{"formula": "zinc silicon nitride", "sg": "R3m", "case": "under 2.5 GPa", "xc": "DFT (PBEsol)", "mean atomic volume [Å³ per atom]": 10.3}
{"formula": "InGa5Se5S", "sg": "Cm", "case": "at 2 GPa", "xc": "HSE06+D3(BJ)", "mean atomic volume [Å³ per atom]": 22.7}
{"formula": "rubidium chloride", "sg": "P63/mmc", "xc": "hybrid DFT (HSE06)", "mean atomic volume [Å³ per atom]": 36.9, "observed": "RbCl (Fm-3m): volume = 35.60 Å³/atom (diffraction)"}
{"formula": "calcium sulfate", "sg": "I41/amd", "xc": "PET-OMat-S (machine-learned potential)", "mean atomic volume [Å³ per atom]": 12.9, "observed": "CaSO4 (Cmcm): volume = 12.72 Å³/atom (diffraction)"}
{"formula": "In3GaAl2P2As4", "sg": "P1", "xc": "DFT (PBEsol)", "mean atomic volume [Å³ per atom]": 24.4}
{"formula": "LuCuSe2", "sg": "R-3m", "xc": "hybrid DFT (HSE06)", "mean atomic volume [Å³ per atom]": 28.0}
{"formula": "PdNi5", "sg": "Cmmm", "xc": "PET-OMat-S (machine-learned potential)", "mean atomic volume [Å³ per atom]": 11.6}
{"formula": "Ga3NAs2", "sg": "P3m1", "xc": "revTPSS", "mean atomic volume [Å³ per atom]": 18.8}
{"formula": "YScCS", "sg": "P-6m2", "xc": "DFT (r2SCAN)", "mean atomic volume [Å³ per atom]": 17.3}
{"formula": "CsSrTlCl6", "sg": "P312", "xc": "r2SCAN+D4", "mean atomic volume [Å³ per atom]": 37.3}
{"formula": "lithium triniobate", "sg": "Cm", "case": "under 8 GPa", "xc": "DFT (r2SCAN)", "mean atomic volume [Å³ per atom]": 12.6, "observed": "LiNb3O8 (P21/c) at ambient pressure: volume = 11.39 Å³/atom (diffraction)"}
{"formula": "Ti5Pt3", "sg": "Cmmm", "xc": "PET-MAD-S 1.6 (machine-learned potential)", "mean atomic volume [Å³ per atom]": 15.8}
{"formula": "fluorite-type PtSn2", "xc": "DFT (LDA)", "mean atomic volume [Å³ per atom]": 21.9, "observed": "volume = 22.19 Å³/atom (diffraction)"}
{"formula": "SrLiBi", "sg": "P63/mmc", "xc": "optB88-vdW", "mean atomic volume [Å³ per atom]": 29.5}
{"formula": "CaInP", "sg": "P3m1", "xc": "DFT (PBEsol)", "mean atomic volume [Å³ per atom]": 25.1}
{"formula": "Mo2TiS3Se3", "sg": "R3", "xc": "r2SCAN+rVV10", "mean atomic volume [Å³ per atom]": 19.4}
{"formula": "H", "sg": "I4/mmm", "case": "at 2 GPa", "xc": "r2SCAN+D3(BJ)", "remark": "doubtful: two programs disagree under rVV10", "mean atomic volume [Å³ per atom]": 7.5}
{"formula": "K2PtSe2", "sg": "Immm", "xc": "DFT (PBEsol)", "mean atomic volume [Å³ per atom]": 26.2}
{"formula": "Th3S3H3IBr2", "sg": "Cm", "xc": "HSE06+D3(BJ)", "mean atomic volume [Å³ per atom]": 22.6}
{"formula": "ordered TaW0.5Mo1.5", "sg": "Amm2", "xc": "EAM (force field)", "mean atomic volume [Å³ per atom]": 16.4}
{"formula": "Ti3TaC2As2", "sg": "P3m1", "xc": "DFT (r2SCAN)", "mean atomic volume [Å³ per atom]": 13.5}
{"formula": "CaAuSb", "sg": "P63mc", "xc": "DFT (r2SCAN)", "mean atomic volume [Å³ per atom]": 25.1, "observed": "CaAuSb (P63/mmc): volume = 23.85 Å³/atom (diffraction)"}
{"formula": "CuAgCoBr4", "sg": "I-4", "case": "uniaxially strained by +1.5% along [110]", "xc": "CHGNet 0.3.0 (machine-learned potential)", "mean atomic volume [Å³ per atom]": 28.8}
{"formula": "InAl2GaAsBi3", "sg": "Pm", "xc": "hybrid DFT (HSE06)", "mean atomic volume [Å³ per atom]": 31.0}
{"formula": "Au2HgGeTe4", "sg": "I-42m", "xc": "DFT (r2SCAN)", "mean atomic volume [Å³ per atom]": 31.7}
{"formula": "ScHfRh2", "sg": "Fm-3m", "xc": "TM", "mean atomic volume [Å³ per atom]": 16.8}
{"formula": "Sc4GaN5", "sg": "I4/m", "xc": "DFT (r2SCAN)", "mean atomic volume [Å³ per atom]": 11.0}
{"formula": "In4AuSb5", "sg": "Imm2", "xc": "DFT (r2SCAN)", "mean atomic volume [Å³ per atom]": 34.0}
{"formula": "V4Mo", "sg": "R-3m", "case": "under 12 GPa", "xc": "PET-OMAD-S (machine-learned potential)", "mean atomic volume [Å³ per atom]": 12.6}
{"formula": "ZnHgTi2O6", "sg": "R3", "case": "uniaxially strained by +2.4% along [0001]", "xc": "SCAN+rVV10", "mean atomic volume [Å³ per atom]": 11.3}
{"formula": "Ti2CuPdAl2", "sg": "C2/m", "xc": "HISS", "remark": "doubtful", "mean atomic volume [Å³ per atom]": 15.2}
{"formula": "Ti2VSi2", "sg": "P4/mbm", "case": "uniaxially strained by -1% along [110]", "xc": "HISS", "mean atomic volume [Å³ per atom]": 14.0}